Task: estimate the PBEsol result for tetragonal Mg2YZn3 in P4/mmm (remark: without LO-TO splitting).
Answer: maximum zone-center phonon frequency (no LO-TO splitting) 238 cm⁻¹

Task: estimate the PET-MAD-S 1.6 (machine-learned potential) result for Sr4SeS2Te in Pmmm (remark: without LO-TO splitting).
Answer: maximum zone-center phonon frequency (no LO-TO splitting) 227 cm⁻¹

Task: estimate the PBEsol result for δ-tungsten mononitride in P-6m2 (+0.75% shear deformation between [0001] and [1-100]) (remark: without LO-TO splitting).
Answer: maximum zone-center phonon frequency (no LO-TO splitting) 491 cm⁻¹

Task: estimate the PBEsol result for rhombohedral NiAuCd2 in R3m (remark: without LO-TO splitting).
Answer: maximum zone-center phonon frequency (no LO-TO splitting) 232 cm⁻¹

Task: estimate the HSE06 result for monoclinic ordered AuGaSe1.5Te0.5 in C2 (remark: without LO-TO splitting).
Answer: maximum zone-center phonon frequency (no LO-TO splitting) 244 cm⁻¹

Q: What does PET-MAD-S 1.6 (machine-learned potential) give for orthorhombic Ga2InAsSb2 in Imm2 (remark: without LO-TO splitting)?
A: The maximum zone-center phonon frequency (no LO-TO splitting) is 230 cm⁻¹.

Task: estimate the PBEsol result for rhombohedral ordered Ge0.3Si0.7 in R3m (+0.75% (0001) biaxial strain) (remark: without LO-TO splitting).
Answer: maximum zone-center phonon frequency (no LO-TO splitting) 488 cm⁻¹
As measured, Ge0.3Si0.7 (alloy, Fd-3m) has a highest zone-centre phonon of 499 cm⁻¹ (film, Raman).

Q: What does rVV10 give for CdI2-type vanadium(II) iodide in P-3m1 (remark: without LO-TO splitting)?
A: The maximum zone-center phonon frequency (no LO-TO splitting) is 189 cm⁻¹.